Computed values

Q: What does r²SCAN give for Ag3AsS4 (silver tetrathioarsenate) [I-42m]?
A: The lattice constant a is 5.719 Å, the lattice constant c is 11.09 Å, the density is 4.822 g/cm³ and the mean distance to the nearest neighbour is 2.331 Å.

Q: What does r²SCAN give for TiHfCa3O7 [I4mm]?
A: The lattice constant a is 3.972 Å, the lattice constant c is 19.76 Å, the density is 4.885 g/cm³, the mean distance to the nearest neighbour is 2.071 Å, the shortest distance from Ca to its first shell of neighbours is 2.203 Å and the longest distance from Ca to its first shell of neighbours is 2.919 Å.

Task: estimate the r²SCAN result for NiSe2 (nickel diselenide) [C2/m].
Answer: lattice constant a 18.29 Å, lattice constant b 3.581 Å, lattice constant c 4.922 Å, density 6.695 g/cm³, mean distance to the nearest neighbour 2.401 Å and β of the conventional cell 90.05 °
As measured, NiSe2 (pyrite, Pa-3) has a density of 6.792 g/cm³ (powder, X-ray).

Task: estimate the r²SCAN result for Ta2O5 (ditantalum pentoxide) [Cmmm].
Answer: lattice constant a 3.845 Å, lattice constant b 13.06 Å, lattice constant c 3.865 Å, density 7.564 g/cm³ and mean distance to the nearest neighbour 1.936 Å
Experiment gives Ta2O5 (β (orthorhombic)) a density of 8.18 g/cm³ (296 K).

Q: What does r²SCAN give for Mo3Si4C7 [R3m] (at 7.5 GPa)?
A: The lattice constant a is 3.070 Å, the lattice constant c is 56.72 Å, the density is 5.213 g/cm³, the mean distance to the nearest neighbour is 1.896 Å, the shortest distance from C to its first shell of neighbours is 1.845 Å and the longest distance from C to its first shell of neighbours is 2.088 Å.

Task: estimate the r²SCAN result for Mo13Ti3 [Amm2].
Answer: lattice constant a 6.302 Å, lattice constant b 8.889 Å, lattice constant c 8.924 Å, density 9.240 g/cm³ and mean distance to the nearest neighbour 2.711 Å

Task: estimate the r²SCAN result for Cr3Si-type PtMo3.
Answer: lattice constant a 4.990 Å, density 12.91 g/cm³, mean distance to the nearest neighbour 2.569 Å, shortest distance from Pt to its first shell of neighbours 2.790 Å and longest distance from Pt to its first shell of neighbours 2.790 Å
Experiment gives it a = 4.987 Å (diffraction).

Q: What does r²SCAN give for MoTi3Si4 [Pm] (-3% isotropic strain within the (001) plane)?
A: The lattice constant a is 4.807 Å, the lattice constant b is 3.542 Å, the lattice constant c is 6.619 Å, the density is 5.184 g/cm³, the mean distance to the nearest neighbour is 2.415 Å and the shortest distance from Ti to its first shell of neighbours is 2.475 Å.